Calculated properties

Within DFT (PBEsol), CrMo2N3 [P-3m1] is found to have a volume of 9.2 Å³/atom.

sulvanite copper tantalum sulfide was studied in rSCAN, where its direction-averaged hole mass mh (harmonic mean) equals 0.816 m₀.

Experiment gives EuCo2As2 (I4/mmm) a saturation moment per atom of 1.408 μB (body-centered tetragonal ThCr2Si2 type, 2 K, high-field magnetization). Within PW91, EuCo2As2 [I4/mmm] is found to have a magnetization M of 1.67 μB per atom.

Experiment gives unstrained BaMgC2O6 (R-3m) a refractive index of 1.519 (at 589 nm, along c, 298 K, immersion). Within DFT (PBE), norsethite BaMgC2O6 [R-3m] (+2.25% biaxial strain in the (10-10) plane, other dimensions held) is found to have a lowest zone-center optical phonon frequency (negative if imaginary) of -94.15 cm^-1, an average ε∞ of 2.733 and a directionally averaged long-wavelength refractive index of 1.653.